Al2In5As7 [R3m] / HSE06 hybrid DFT / theoretical minimum direct band gap 0.873 eV / hole effective mass mh* harmonically averaged over directions 0.135 m_0
ordered AgAl0.5Ga0.5S2 [I-4] / HSE06 hybrid DFT / theoretical minimum direct band gap 2.710 eV
Bi6WO12 [R-3], +3% shear strain between [1-100] and [11-20] / r²SCAN+D3(BJ) / theoretical minimum direct band gap 2.941 eV
Sb2S2Se [R-3m] / HSE06+D3(BJ) / theoretical minimum direct band gap 0.691 eV [lab value: Sb2S2Se (alloy, Pnma): band gap = 1.42 eV (film, optical transmission)]
MgInNO [Pmc21] / HSE06 hybrid DFT / theoretical minimum direct band gap 1.790 eV / hole effective mass mh* harmonically averaged over directions 1.446 m_0
BeS (beryllium sulfide) [P4_2/mnm], uniaxial strain ∥ [001]: +0.5% / DD-r²SCANH / theoretical minimum direct band gap 5.582 eV
CuRb3I2 [Immm], +0.5% (001) biaxial strain / r²SCAN+D3(BJ)-ATM / theoretical minimum direct band gap 2.652 eV
AgCu2AsTe4 [I-42m], +0.8% biaxial strain in the (001) plane / HSE06 hybrid DFT (remark: doubtful) / theoretical minimum direct band gap 0.287 eV
Au2BrI [P-421m] / rMGGAC / theoretical minimum direct band gap 2.333 eV
rock-salt lead selenide, +1% (110) biaxial strain / HSE06 hybrid DFT / theoretical minimum direct band gap 0.752 eV [lab value: unstrained PbSe (rocksalt, Fm-3m): smallest direct gap = 0.29 eV (300 K)]
Ga5PAs4 [I-4] / GGA-PBEsol / theoretical minimum direct band gap 0.689 eV [lab value: Ga5PAs4 (alloy, F-43m): band gap = 1.62 eV (300 K)]
IrCdAgH6 [F-43m] / DSH / theoretical minimum direct band gap 4.923 eV